GGA-PBEsol predicts that half-Heusler TiPtGe has an average volume per atom of 17.3 Å³/atom.
HSE06+BSE gives LiLu2NbO6 (R3) (on the lattice of LiLa2NbO6) (remark: doubtful) an E_b^exc of the direct-exciton ground state of 0.722 eV, a lowest optically allowed excitonic transition energy of 4.181 eV and a BSE refractive index at 589 nm of 2.181.
GGA-PBEsol gives Ca2MgO3 (P-3m1) a bulk modulus of 125 GPa.
MACE-MPA-0 (machine-learned potential) predicts that Cs2KRbCa4Sb4 (I4mm) (-1.5% strain applied along the [100] axis) has an average volume per atom of 40.8 Å³/atom.
r²SCAN gives NbW (Cmmm) (under an applied pressure of 2.5 GPa) a maximum first-shell bond length around niobium of 2.785 Å and a relative volume change of -1.001 %.
HSE predicts that CsBrF6 (R-3m) (under biaxial strain of +2.25% in the (11-20) plane, other dimensions fixed) (remark: without LO-TO splitting) has a highest optical phonon frequency at Γ of 590 cm^-1. When unstrained CsBrF6 (R-3) is measured, the highest zone-centre phonon is 562 cm⁻¹ (powder, Raman).
GGA-PBEsol gives IrSnSe (P2_1/c) a bulk modulus of 135 GPa.
vdW-DF2 gives CsBiS2 (R3m) (lattice parameters set to TlBiS2 values) a calculated direct band gap of 1.421 eV. Experiment gives unstrained CsBiS2 (β, CsSbS2 type, P21/c) a band gap of 1.43 eV.
r2SCAN+rVV10 predicts that Cr3WSb8 (P422) (under biaxial strain of -3.6% in the (110) plane, other dimensions fixed) has a D(E) averaged from about 0.4 eV below to about 0.4 eV above E_F of 0.472 states/eV per atom, a degree of spin polarisation around E_F of 27.52 %, a highest spin moment of any atom of 3.367 μ_B, an E_strained − E_unstrained of 31.01 meV/atom and an average in-plane stress (σ_xx + σ_yy)/2 (tensile > 0) of -5.460 GPa.
PBEsol+DMFT gives Mn3NiAs (P-4m2) a max. long-lived d moment (PM state) of 3.046 μ_B and a largest instantaneous d-shell magnetic moment of 3.315 μ_B.
DFT-LDA predicts that Ga4NP2Sb (R3m) has a D(E) averaged from about 0.2 eV below to about 0.2 eV above E_F of 0.149 states/eV per atom.
GGA-PBEsol predicts that Sc2NiAg (P4/mmm) has a bulk modulus of 102 GPa.
GGA-PBEsol gives Sn2GePb2 (R-3m) (remark: without LO-TO splitting) a highest optical phonon frequency at Γ of 194 cm^-1.
DFT-LDA gives InGaPoSe2 (Cc) a calculated band gap of 0.98 eV.
HSE predicts that Cu2CdSnS2Se2 (Fmm2) has a calculated direct band gap of 0.928 eV.
DFT-LDA gives BaSO4 (I4_1/amd) an average volume per atom of 15.4 Å³/atom. In experiments on BaSO4 (Pnma), the volume is 14.44 Å³/atom (293 K, diffraction).
SevenNet-0 (machine-learned potential) gives SrLaAg2Ge2 (P-3m1) a bulk modulus of 45 GPa.
HSE predicts that orthorhombic FeS2 (ε_biax = -0.75% in the (001) plane) has a calculated direct band gap of 3.047 eV.
SG4 gives HfMoN (P4/nmm) a D(E) averaged from about 0.2 eV below to about 0.2 eV above E_F of 0.400 states/eV per atom, an isotropic shear modulus μ (Hill approximation) of 159.2 GPa, an E_Hill of 401.0 GPa, a c11 of 507.0 GPa, a c12 of 164.3 GPa and a c13 of 159.5 GPa.
r²SCAN gives Sc2GeTe (P63/mmc) (+2.4% uniaxial strain along [11-20]) a lowest Γ-point phonon frequency excluding acoustic modes (imaginary reported as negative) of 75.49 cm^-1.
LAK predicts that zinc-blende BeSe has an average volume per atom of 17.6 Å³/atom.
M06-SX predicts that WMo3SSe7 (P3m1) has a calculated band gap of 1.19 eV.
HSE gives Hf2NbSn (P4/mmm) a c13 of 88.32 GPa, a c33 of 208.1 GPa, a c44 of 80.51 GPa, a Hill-averaged Poisson ratio of 0.302, a longitudinal sound speed in the polycrystalline material of 4.285 km s⁻¹ and a v_t (polycrystal) of 2.284 km s⁻¹.
r²SCAN gives MnAl (Pm-3m) (ε_biax = -0.8% in the (110) plane) a lowest Γ-point phonon frequency excluding acoustic modes (imaginary reported as negative) of 307.4 cm^-1.
HSE gives TlAsTe2 (R3m) a calculated band gap of 0.72 eV. In the lab, TlAsTe2 (amorphous) shows an optical gap of 0.62 eV (300 K).
HSE predicts that TaVGa2 (Amm2) (+1.6% biaxial strain in the (001) plane) has a lowest Γ-point phonon frequency excluding acoustic modes (imaginary reported as negative) of 50.51 cm^-1.
GLLB-SC gives InAlAsSb (Pmm2) (under an applied pressure of 0.5 GPa) a calculated direct band gap of 0.683 eV.
r²SCAN predicts that In2GaAlP4 (Cm) has a unit-cell parameter a of 13.37 Å, a unit-cell parameter b of 4.018 Å, a cell length c of 6.957 Å, a mass density of 4.062 g/cm3, an average nearest-neighbor distance ⟨d_NN⟩ of 2.411 Å and a β (conventional cell) of 100.0 deg.
r²SCAN gives MgO (R-3m) a ΔE relative to the B1 phase of 66.34 meV/atom.
GGA-PBEsol gives Au5Cu (P-62m) (on the lattice of Au5Ag) a D(E) averaged from about 0.2 eV below to about 0.2 eV above E_F of 0.310 states/eV per atom, a polarization-averaged intraband plasma energy of 7.990 eV, a Drude ħω_p (ab-plane component) of 8.009 eV, a c-axis Drude plasma frequency of 7.952 eV, a ⟨ρλ⟩ (orientational average) of 8.979 10⁻¹⁶ Ω m² and a (ρλ)_ab of 8.807 10⁻¹⁶ Ω m².
vdW-DF3-opt1 gives Pd5CdSe (P4/mmm) (remark: doubtful: it includes the strain energy of another functional's geometry) a formation energy from the elements of -0.27 eV/atom.
HSE predicts that MgTaRu2 (Fm-3m) (remark: without LO-TO splitting) has a highest optical phonon frequency at Γ of 336 cm^-1.